DFT results

Within MS2, GaAl3N4 [C2/m] (-3% biaxial strain in the (001) plane) is found to have a volume of 8.1 Å³/atom.
Hf2SnS3Te3 [#156] was studied in rVV10, where its volume equals 27.3 Å³/atom.
In the lab, Al (Fm-3m) shows a volume of 16.41 Å³/atom (diffraction). Al [#191] was studied in HSE06, where its volume equals 16.9 Å³/atom.
La4Lu2O9 [#164] was studied in r2SCAN, where its volume equals 15.2 Å³/atom.